Sr<sub>6</sub>LiMgIn<sub>4</sub> (C2/m, monoclinic) (-1.5% axial strain in the [100] direction) was studied in PBEsol, where its electronic DOS in a window of about ±0.4 eV centered on the Fermi energy equals 0.711 states/eV per atom. Mn5Co6Si (Immm) (+4.5% biaxial strain in the (001) plane, other dimensions held) was studied in r²SCAN, where its electronic DOS in a window of about ±0.4 eV centered on the Fermi energy equals 0.745 states/eV per atom, its spin polarization near the Fermi level equals 42.78 % and its maximum local spin moment equals 3.260 μB. Within MS-B86bl, Pt4Te3Se5 (Pm) is found to have an electronic DOS in a window of about ±0.4 eV centered on the Fermi energy of 0.362 states/eV per atom. Within BLYP, dicobalt boride (I4/mcm, tetragonal) is found to have an electronic DOS in a window of about ±0.4 eV centered on the Fermi energy of 1.081 states/eV per atom, a spin polarization near the Fermi level of -54.51 % and a maximum local spin moment of 1.093 μB. In the lab, it shows an ordered moment of 0.8 μB (tetragonal CuAl2-type, for Co). Within PBEsol, Pd3Mg7 (Im-3m) (remark: doubtful) is found to have an electronic DOS in a window of about ±0.4 eV centered on the Fermi energy of 0.373 states/eV per atom. Ag<sub>2</sub>CuAsSe<sub>4</sub> (Aem2, orthorhombic) was studied in PBEsol, where its electronic DOS in a window of about ±0.4 eV centered on the Fermi energy equals 0.512 states/eV per atom and its relative energy vs. I-4 ordering equals 46.20 meV atom⁻¹. V5Rh6Ni (Immm) (-1% uniaxial strain along [100]) was studied in HSE06, where its electronic DOS in a window of about ±0.4 eV centered on the Fermi energy equals 0.552 states/eV per atom, its E<sub>strain</sub> equals 0.864 meV atom⁻¹ and its uniaxial tensile stress (negative in compression) equals -1.827 GPa. Within r²SCAN, InB<sub>5</sub>N<sub>3</sub>P<sub>3</sub> (Cm, monoclinic) is found to have an electronic DOS in a window of about ±0.4 eV centered on the Fermi energy of 0.078 states/eV per atom. Within HSE06, CoCu<sub>3</sub> (Cmcm, orthorhombic) (magnetic configuration: parallel) is found to have an electronic DOS in a window of about ±0.4 eV centered on the Fermi energy of 0.268 states/eV per atom, a spin polarization near the Fermi level of -10.89 % and a maximum local spin moment of 2.140 μB. Cu<sub>4</sub>As<sub>6</sub>N<sub>12</sub>O (I-43m, cubic) (P = 6 GPa) was studied in PBEsol, where its electronic DOS in a window of about ±0.4 eV centered on the Fermi energy equals 0.541 states/eV per atom, its spin polarization near the Fermi level equals -10.72 % and its maximum local spin moment equals 0.194 μB. Within SCAN, Nb<sub>3</sub>TiSi<sub>2</sub>Sn<sub>2</sub> (P3m1, trigonal) is found to have an electronic DOS in a window of about ±0.4 eV centered on the Fermi energy of 0.491 states/eV per atom. Ta<sub>7</sub>Co<sub>6</sub> μ phase was studied in PBEsol, where its electronic DOS in a window of about ±0.4 eV centered on the Fermi energy equals 1.034 states/eV per atom. μ-Nb<sub>6</sub>Fe<sub>7</sub> (R-3m, rhombohedral) was studied in HSE06, where its electronic DOS in a window of about ±0.4 eV centered on the Fermi energy equals 0.594 states/eV per atom, its spin polarization near the Fermi level equals 38.03 % and its maximum local spin moment equals 3.049 μB. InBi4Se7 (P-3m1) was studied in LDA (remark: doubtful: the average over energy may be far from the value at the Fermi level itself, and can even change the other way), where its electronic DOS in a window of about ±0.4 eV centered on the Fermi energy equals 0.243 states/eV per atom. Ru<sub>5</sub>Rh (C2/m, monoclinic) (-2.4% equibiaxial strain in (001)) was studied in r²SCAN+rVV10, where its electronic DOS in a window of about ±0.4 eV centered on the Fermi energy equals 0.813 states/eV per atom. Within r²SCAN, tungsten disilicide (Pnma, orthorhombic) (+1.6% (001) biaxial strain, out-of-plane dimension fixed) is found to have an electronic DOS in a window of about ±0.4 eV centered on the Fermi energy of 0.094 states/eV per atom, an E<sub>strain</sub> of 10.91 meV atom⁻¹ and an average in-plane stress (tensile positive) of 7.424 GPa. Within r²SCAN, La<sub>2</sub>CoGa<sub>8</sub> (P4/mmm, tetragonal) (+2% axial strain in the [100] direction) is found to have an electronic DOS in a window of about ±0.4 eV centered on the Fermi energy of 0.389 states/eV per atom, an E<sub>strain</sub> of 3.318 meV atom⁻¹ and a uniaxial tensile stress (negative in compression) of 2.636 GPa. Within r²SCAN, Nb<sub>3</sub>WTi<sub>2</sub>C<sub>6</sub> (P-3m1, trigonal) is found to have an electronic DOS in a window of about ±0.4 eV centered on the Fermi energy of 0.341 states/eV per atom. Within rev-vdW-DF2, ordered ZrSe<sub>1.5</sub>Te<sub>0.5</sub> (C2/m, monoclinic) (+1.5% axial strain in the [010] direction) is found to have an electronic DOS in a window of about ±0.4 eV centered on the Fermi energy of 0.219 states/eV per atom, an E<sub>strain</sub> of 1.260 meV atom⁻¹ and a uniaxial tensile stress (negative in compression) of 1.137 GPa. Within PBEsol, Al<sub>6</sub>N<sub>3</sub>As<sub>2</sub>P (Cm, monoclinic) is found to have an electronic DOS in a window of about ±0.4 eV centered on the Fermi energy of 0.079 states/eV per atom. Zr<sub>3</sub>Ni<sub>4</sub>Ge<sub>4</sub> (Immm, orthorhombic) (+1.5% [100]/[010] shear strain) was studied in PBEsol, where its electronic DOS in a window of about ±0.4 eV centered on the Fermi energy equals 0.439 states/eV per atom, its E<sub>strain</sub> equals 1.226 meV atom⁻¹ and its τ equals 1.770 GPa. SrCu<sub>2</sub>O<sub>3</sub> (Pmmn, orthorhombic) (+1.6% (010) biaxial strain, out-of-plane dimension fixed) was studied in r²SCAN, where its electronic DOS in a window of about ±0.4 eV centered on the Fermi energy equals 0.298 states/eV per atom. Within r²SCAN, Ta<sub>2</sub>WSi<sub>3</sub>C<sub>6</sub> (P3m1, trigonal) is found to have an electronic DOS in a window of about ±0.4 eV centered on the Fermi energy of 0.235 states/eV per atom. NiSi<sub>2</sub>P<sub>3</sub> (Cc, monoclinic) was studied in BEEF-vdW, where its electronic DOS in a window of about ±0.4 eV centered on the Fermi energy equals 0.395 states/eV per atom and its relative energy vs. Imm2 ordering equals 23.50 meV atom⁻¹.